DFT results

Within PET-OMat-S (machine-learned potential), the zircon-type ytterbium orthovanadate (100) surface (3.5 Å thick) is found to have a surface formation energy of 0.64 J m-2.
Within r2SCAN+rVV10+SOC, MoIrO$_{5}$ in Amm2, No. 38 (remark: doubtful: the average over energy may be far from the value at the Fermi level itself, and can even change the other way) is found to have an electronic DOS in a window of about ±0.4 eV centered on the Fermi energy of 0.299 states/eV per atom.
The (10-10) surface of Sc6MoAs2 in P-62m (6.3 Å film) was studied in PBEsol+DMFT, where its calculated bandgap energy equals 0.00 eV.
Within PET-MAD-S 1.6 (machine-learned potential), zirconium dioxide (ZrO$_{2}$) in C2/m, No. 12 is found to have an average volume per atom of 14.9 Å³ per atom. When ZrO2 (P21/c) is measured, the volume is 11.88 Å³/atom (diffraction).
Within DFT-r2SCAN, the MnCu$_{4}$Se$_{4}$ (001) surface in I-42m, No. 121 (11.1 Å thick) is found to have an average nearest-neighbor distance of 2.371 Å, a slab thickness between the outermost nuclei of 10.57 Å and a closest atom–atom distance of 2.276 Å.
Within DFT (LDA), PtSnV$_{2}$S$_{7}$Te in Cm, No. 8 is found to have a calculated bandgap energy of 0.00 eV.
the Cu$_{5}$CsSe$_{3}$ (100) surface in Pmma, No. 51 (5.0 Å thick) was studied in vdW-DF2, where its IP equals 4.24 eV.
Within SOGGA, YTaNbGe2 in F222 is found to have an electronic DOS in a window of about ±0.4 eV centered on the Fermi energy of 0.335 states/eV per atom.